Computed values

According to r2SCAN, the (10$\bar{1}$0) surface plane of Ir1 Sc1 Sn1 (space group P$\bar{6}$2m) (film thickness 13.0 Å) has a mean density of states in a window of roughly ±0.2 eV centred on E$_F$ of 0.583 states/eV per atom. According to HSE06, Mo1 Na1 O2 (space group P$\bar{1}$) has a calculated maximum gap around the Fermi energy of 1.767 eV and a calculated energy gap between occupied and unoccupied states of 1.767 eV. According to rVV10, Fe2 Ni1 Te2 (space group Ibam) has a heat of formation of 0.04 eV/atom. At the LDA level, S-site Sb (Sb$_{S}$) (site 2 of 2) in SeS (selenium monosulfide) (space group P2$_1$2$_1$2$_1$) (1/16 substitution) (remark: doubtful: it includes the strain energy of another functional's geometry) shows a substitutional energy of 0.58 eV. At the HSE06 level, As2 Ir1 La1 (space group R$\bar{3}$m) (remark: doubtful: it includes the strain energy of another functional's geometry) shows a heat of formation of -1.15 eV/atom. According to HSE12, Cu1 Ir1 S2 (space group P2$_1$/m) has a calculated E$_g$ of 2.23 eV. At the r2SCAN level, Ag1 As2 Ce1 (space group P4/nmm) shows a mean density of states in a window of roughly ±0.2 eV centred on E$_F$ of 1.824 states/eV per atom, a spin polarisation near the Fermi level of 84.31 % and a largest local magnetic moment (spin contribution) of 0.388 Bohr magnetons. In experiments on Ag1 As2 Ce1 (orthorhombic HfCuSi2 derivative, Pbcm), the ordered moment is 1 μB (powder, for Ce, neutron diffraction). According to PBEsol, the (11$\bar{2}$0) surface plane of Ac1 F6 Ga1 (space group R$\bar{3}$m) (film thickness 10.7 Å) has a surface formation energy of 0.32 J/m^2. According to r2SCAN, NbAl8 (space group R3m) (far pair) has a mean density of states in a window of roughly ±0.4 eV centred on E$_F$ of 0.396 states/eV per atom. At the PBEsol level, a (010)-oriented film of Ba3 Ir1 O6 (ca. 12 Å thick, in the ordered crystal's own setting, outermost O sites occupied by Se) shows an E$_{vac}$ − E$_F$ of 4.04 eV. According to r²SCAN+SOC, the (1 0 0) surface plane of Au1 Sn1 Sr1 Zn2 (space group I4mm) (film thickness 4.4 Å) has a mean density of states in a window of roughly ±0.2 eV centred on E$_F$ of 0.324 states/eV per atom. According to PBEsol, Ag5 Al4 Co6 Rh1 (space group Fmm2) has a calculated density of 8.565 g/cm³, a mean NN distance of 2.480 Å, a unit cell dimension a of 7.834 Å, a unit-cell parameter b of 7.890 Å, a lattice parameter c of 13.85 Å and a mean Rh–neighbor distance (13 nearest neighbors) of 2.778 Å. According to LDA, a neutral Se-on-Ni antisite defect (Se$_{Ni}$) (10-fold site) in a sheet of Al1 Ni5 Se2 (32-atom simulation cell) (remark: doubtful) has an E$_{vac}$ − E$_F$ of 4.89 eV. At the PBEsol level, the (1 1 0) surface plane of C1 Cr1 Mn2 (space group Cmcm) (film thickness 7.6 Å) (remark: doubtful) shows a surface formation energy of 3.98 J/m^2. According to HISS, the (0 1 0) surface plane of Cs2 Ge3 Te5 (space group C2/m) (film thickness 4.3 Å) has a calculated smallest direct gap of 1.160 eV. According to PBEsol, the (1 0 1) surface plane of B2 Co2 Pr1 (space group I4/mmm) (film thickness 9.9 Å) (remark: doubtful: the run may have ended in a false, metastable or unconverged electronic or spin state) has a mean density of states in a window of roughly ±0.2 eV centred on E$_F$ of 1.692 states/eV per atom and a spin polarisation near the Fermi level of 68.24 %. At the r2SCAN level, the (11$\bar{2}$0) surface plane of As1 La2 Pd2 Si1 (space group P$\bar{6}$m2) (film thickness 6.4 Å) shows an E$_{vac}$ − E$_F$ of 3.45 eV. At the PBEsol level, the (1 1 0) surface plane of Ag2 V3 (space group I4/mmm) (film thickness 4.2 Å) shows a surface formation energy of 1.87 J/m^2. At the r2SCAN level, the (10$\bar{1}$0) surface plane of Ag6 Ca1 Sr2 (space group P6/mmm) (film thickness 14.1 Å) shows an E$_{vac}$ − E$_F$ of 3.23 eV. At the EAM (force field) level, Ag4 Al1 Co2 Cu1 (space group P4mm) (remark: doubtful: the cell and its end members may not have kept one structure) shows an alloy formation enthalpy from the Pmm2 parent compounds Co$_2$Cu$_5$Al and Co$_2$Ag$_5$Al of 25.23 meV/atom. According to PBEsol, Si substituting for As in Th3P4-type Np3As4 (space group I-43d) (1 in 16) has a unit cell dimension a of 8.351 Å, an average distance from the dopant site to its 9 nearest neighbors of 2.957 Å and a volume change per atom of -0.117 %. According to r2SCAN, the (1 0 1) surface plane of B2 W3 (space group P4/mbm) (film thickness 9.7 Å) has a mean NN distance of 2.153 Å, a film thickness (nucleus to nucleus) of 8.895 Å and a minimum distance between any two atoms of 1.834 Å. At the v2-sregTM level, the (1 0 0) surface plane of B4 Cr1 W3 (space group Imm2) (film thickness 7.7 Å) shows an E$_{vac}$ − E$_F$ of 4.72 eV. At the mBEEF level, the (1 0 0) surface plane of Mg$_2$Si (dimagnesium silicide) (space group P4/nmm) (film thickness 10.3 Å) shows an E$_{vac}$ − E$_F$ of 3.94 eV. At the SevenNet-0 (machine-learned potential) level, a neutral vacant W site (Va$_{W}$) (site 3 of 4) in Se3 Te1 W2 (space group P3m1) (36-atom simulation cell, with respect to the elemental phases) (remark: doubtful: it includes the strain energy of another functional's geometry) shows a formation energy E$_f$ of 1.59 eV. At the PBEsol level, Ti-site Sc (Sc$_{Ti}$) (site 2 of 3) in Mg1 Ni6 Ti5 (space group C2/m) (1/10 substitution) shows a mean density of states in a window of roughly ±0.4 eV centred on E$_F$ of 0.992 states/eV per atom. At the TM level, Cs1 Na2 S4 Ta1 (space group I$\bar{4}$2m) (remark: doubtful) shows a hole effective mass m$_h$* harmonically averaged over directions of 2.062 mₑ. According to HISS, a (001)-oriented film of CaIrO$_3$ (calcium iridate) (thickness ≈ 10 Å, Se substituted for the outermost O) has a net magnetization of 0.10 μB/atom. At the r²SCAN+SOC level, La3PdGa3Ge2 (space group P-62m) shows a mean density of states in a window of roughly ±0.4 eV centred on E$_F$ of 0.419 states/eV per atom. According to WC, Ga-site Sn (Sn$_{Ga}$) (site 2 of 2) in Ag1 Au1 Ga2 Se4 (space group I$\bar{4}$) (12.5% Sn substitution) has a calculated energy gap between occupied and unoccupied states of 0.000 eV. According to r²SCAN+rVV10, the (010) surface of IrSbS (space group Pca21) (12.0 Å film) has an IP of 5.02 eV. At the r2SCAN level, the (100) surface of LaAgZn2 (space group Pnma) (10.5 Å film) shows a mean density of states in a window of roughly ±0.2 eV centred on E$_F$ of 0.682 states/eV per atom.